{"compound": "FeCoNi2", "space_group": "I4/mmm", "method": "r²SCAN", "atomic volume [Å^3/atom]": 11}
{"compound": "Li2LaGaSe4", "space_group": "I-42m", "method": "HSE", "atomic volume [Å^3/atom]": 23}
{"compound": "Sc2IrZn", "space_group": "Fm-3m", "method": "GGA-PBEsol", "atomic volume [Å^3/atom]": 17}
{"compound": "BaThInP3", "space_group": "Cmcm", "method": "r²SCAN", "atomic volume [Å^3/atom]": 28}
{"compound": "RbB2PO6", "space_group": "I41/acd", "method": "r²SCAN", "atomic volume [Å^3/atom]": 12}
{"compound": "Nd3Ni2B2N3", "space_group": "I4/mmm", "method": "r²SCAN", "atomic volume [Å^3/atom]": 13}
{"compound": "Cs4Au3Cl", "space_group": "I4/mmm", "method": "r²SCAN", "atomic volume [Å^3/atom]": 47}
{"compound": "Na2Cd3GeTe3Se3", "space_group": "P1", "method": "r²SCAN", "atomic volume [Å^3/atom]": 30}
{"compound": "MgAuGa", "space_group": "P4/nmm", "method": "r²SCAN", "atomic volume [Å^3/atom]": 18, "experimental value": "MgAuGa (P-62m): volume = 17.62 Å³/atom (296 K, diffraction)"}
{"compound": "V6CoGa", "space_group": "P4/mmm", "method": "r²SCAN", "atomic volume [Å^3/atom]": 13}
{"compound": "MgNi", "space_group": "P4/mmm", "method": "GGA-PBEsol", "atomic volume [Å^3/atom]": 14}
{"compound": "V2CrSi", "space_group": "Ama2", "method": "r²SCAN", "atomic volume [Å^3/atom]": 12}
{"compound": "In2Ga3O6N", "space_group": "Imm2", "method": "r²SCAN", "atomic volume [Å^3/atom]": 13}
{"compound": "Mo4O7F", "space_group": "P1", "method": "r²SCAN", "atomic volume [Å^3/atom]": 11}
{"compound": "ScTa3O6", "space_group": "P63/mcm", "method": "r²SCAN", "atomic volume [Å^3/atom]": 12}
{"compound": "Sr9O7", "space_group": "P-3m1", "method": "r2SCAN+rVV10", "atomic volume [Å^3/atom]": 20}
{"compound": "KGaV2O7", "space_group": "P21", "method": "r2SCAN+U", "atomic volume [Å^3/atom]": 18}
{"compound": "Cu3Ga", "space_group": "P63/mmc", "method": "r²SCAN", "atomic volume [Å^3/atom]": 12}
{"compound": "InNb6S8", "space_group": "P-6", "method": "r²SCAN", "atomic volume [Å^3/atom]": 18}
{"compound": "Cu3Co2AlO6", "space_group": "C2/m", "method": "r2SCAN+U", "atomic volume [Å^3/atom]": 10}
{"compound": "Na2Nd3Te2Se3", "space_group": "R3m", "method": "r²SCAN", "atomic volume [Å^3/atom]": 29}
{"compound": "LiNi2Al", "space_group": "I4/mmm", "method": "r²SCAN", "atomic volume [Å^3/atom]": 11}
{"compound": "TeS2", "space_group": "R-3m", "method": "HSE06+D3", "atomic volume [Å^3/atom]": 23}
{"compound": "KNa4Ca4(AsO4)4F", "space_group": "I-4", "method": "r²SCAN", "atomic volume [Å^3/atom]": 13}
{"compound": "Cu4Zn5Al", "space_group": "P4/m", "method": "r²SCAN", "atomic volume [Å^3/atom]": 13}
{"compound": "ZrS2", "space_group": "P-3m1", "method": "HSE06+D3", "atomic volume [Å^3/atom]": 21}
{"compound": "ReB", "space_group": "P-6m2", "method": "GGA-PBEsol", "atomic volume [Å^3/atom]": 10}
{"compound": "Nd2Zn6SnGe2", "space_group": "Amm2", "method": "r²SCAN", "atomic volume [Å^3/atom]": 19}
{"compound": "KSrAg2Sb2", "space_group": "P-3m1", "method": "r²SCAN", "atomic volume [Å^3/atom]": 31}
{"compound": "Zn2GeS4", "space_group": "I-42m", "method": "r²SCAN", "atomic volume [Å^3/atom]": 21}
{"compound": "KSnSb", "space_group": "R3m", "method": "HSE", "atomic volume [Å^3/atom]": 37, "experimental value": "KSnSb (P63mc): volume = 35.89 Å³/atom (diffraction)"}
{"compound": "Mg2RhIrIn2", "space_group": "P42/nnm", "method": "LDA", "atomic volume [Å^3/atom]": 20}